DFT results

Ni2Ge (space group Pnma), (101) surface, no spin; DFT (r2SCAN); surface energy per unit area: 1.54 J m⁻²
ilmenite-type ZnSiO3 (space group R-3); DFT (r2SCAN); bulk modulus B_0: 215 GPa; vs experimental value: bulk modulus = 216 GPa (powder, static compression to 12 GPa)